Q: What does rVV10 give for a free-standing 2D crystal of MnSeF (space group P3m1) (1 layer)?
A: The cleavage energy Ecl is 0.33 J/m^2.

Q: What does rVV10 give for a free-standing 2D crystal of As2OS2 (space group P1) (1 layer)?
A: The mh* (harmonic average over directions) is 1.428 m0.

Q: What does PBEsol give for substitutional Hg on the Ga site in GaPt2Ti3 (space group P4/mmm) (1 in 4)?
A: The energy of substitution is 0.97 eV.

Q: What does PBEsol give for a neutral V vacancy in AgVF6 (space group R-3) (32-atom cell) (remark: doubtful)?
A: The total spin moment per cell is 0.407 Bohr magnetons and the largest single-site spin moment (m_max) is 0.049 Bohr magnetons.

Q: What does vdW-DF2 give for a neutral Ti-on-Pd antisite in Ti2Pt3Pd3 (space group P63/mmc) (48-atom cell)?
A: The density of states within about 0.4 eV of the Fermi energy is 0.557 states/eV per atom.

Q: What does r2SCAN give for a neutral vacant Y site in YLiS2 (space group I41/amd) (32-atom cell, from the pure elements)?
A: The defect formation energy is 10.38 eV.

Task: estimate the LDA result for a (100) slab of Zn2AgPt2 (about 7 Å thick (on the ordered crystal's own axes), with Pd for the outermost Pt).
Answer: E_vac − EF 4.76 eV

Task: estimate the vdW-DF2 result for YAg9Bi2 (space group P-1).
Answer: density of states within about 0.4 eV of the Fermi energy 0.433 states/eV per atom

Q: What does evGW0@r2SCAN give for V substituting for Ge in GeAs2Te4 (space group R-3m) (1 in 4) (remark: doubtful)?
A: The computed largest gap near EF is 0.203 eV.

Task: estimate the r2SCAN+D3(BJ) result for substitutional vanadium on the Nb site in W2NbS3Se3 (space group P3m1) (1 in 4).
Answer: energy of substitution 0.19 eV

Task: estimate the r2SCAN+SOC result for a (010)-oriented GaCu2Y2 surface (space group C2/c) (8.1 Å film) (remark: doubtful: it includes the strain energy of another functional's geometry).
Answer: E_surf 1.36 J/m^2

Q: What does r2SCAN+rVV10 give for TlHCl2 (space group P21/m)?
A: The electron effective mass is 0.54 m0.

Task: estimate the HSE06 result for a (101)-oriented D1a Ni4W surface (11.9 Å film).
Answer: density of states within about 0.2 eV of the Fermi energy 0.475 states/eV per atom

Task: estimate the BLYP result for a (10-10) film of Ca3IrAl3Si2 (about 12 Å thick (on the ordered crystal's own axes), with Sr for the outermost Ca).
Answer: density of states within about 0.2 eV of the Fermi energy 0.613 states/eV per atom

Task: estimate the r2SCAN result for substitutional S on the C site in GaNb2C MAX phase (1 in 8).
Answer: density of states within about 0.4 eV of the Fermi energy 0.440 states/eV per atom

Q: What does mTASK give for MoW2SiC4 (space group P3m1)?
A: The density of states within about 0.2 eV of the Fermi energy is 0.410 states/eV per atom.

Task: estimate the r2SCAN result for Sn2GeC (space group P-4m2).
Answer: ρ_calc 6.108 g/cm³, mean nearest-neighbour distance 2.363 Å, C–neighbour distance averaged over the 4 closest atoms 2.296 Å and Ge–neighbour distance averaged over the 4 closest atoms 2.564 Å

Q: What does HSE06 give for Sc2GeSe4 (space group R3m)?
A: The computed largest gap near EF is 0.410 eV and the computed energy separation between the highest filled and lowest empty states is 0.410 eV.

Q: What does PBEsol give for substitutional Zr on the Zn site in cubic ZnSe (1 in 16)?
A: The total spin moment per cell is 1.926 Bohr magnetons and the largest single-site spin moment (m_max) is 0.956 Bohr magnetons.

Task: estimate the r2SCAN result for Bi2CuK3Cs2 (space group R3m).
Answer: enthalpy of formation -0.43 eV per atom

Q: What does r2SCAN give for substitutional Sn on the Ta site in β-TaLi3O4 (1 in 4)?
A: The energy of substitution is 7.61 eV.

Q: What does PBEsol give for a neutral C interstitial in HfZr4Ag (space group P4/mmm) (24-atom cell, from the pure elements)?
A: The defect formation energy is -1.58 eV.

Q: What does SOGGA give for a (110)-oriented LaMg5Ba4 surface (space group P4/mmm) (11.8 Å film) (remark: doubtful)?
A: The density of states within about 0.2 eV of the Fermi energy is 1.230 states/eV per atom.

Task: estimate the r2SCAN result for SnZnF6 (space group R-3).
Answer: unit-cell edge length a 5.138 Å and unit-cell parameter c 13.94 Å
Experimentally, it has a = 5.216, c = 13.801 Å (powder).

Q: What does PBEsol give for Al3CuCo2 (space group P4/mmm)?
A: The density of states within about 0.4 eV of the Fermi energy is 0.412 states/eV per atom.

Task: estimate the r2SCAN result for BaSiTe3 (space group P-1).
Answer: cell volume per atom 37.6 Å^3/atom

Task: estimate the LDA result for Mn2IrRh2PtGa2 (space group P-4m2).
Answer: computed bandgap 0.00 eV

Task: estimate the HSE06 result for substitutional Sb on the Sn site in SnPt6Zr (space group P4/mmm) (1 in 4).
Answer: energy of substitution 0.99 eV

Task: estimate the WC result for a (10-11)-oriented In2Te3 surface (space group R-3c) (9.2 Å film).
Answer: electron affinity (EA) 4.91 eV

Task: estimate the r2SCAN+D3(BJ) result for Bi8Se5S (space group C2/m) (remark: doubtful: it includes the strain energy of another functional's geometry).
Answer: enthalpy of formation -0.30 eV per atom

Task: estimate the PBEsol result for a (100)-oriented CoZrHfSi2 surface (space group I-4m2) (7.6 Å film).
Answer: E_vac − EF 4.21 eV

Q: What does HSE06 give for a (11-20)-oriented CrMoC surface (space group P3m1) (4.4 Å film)?
A: The computed bandgap is 0.00 eV.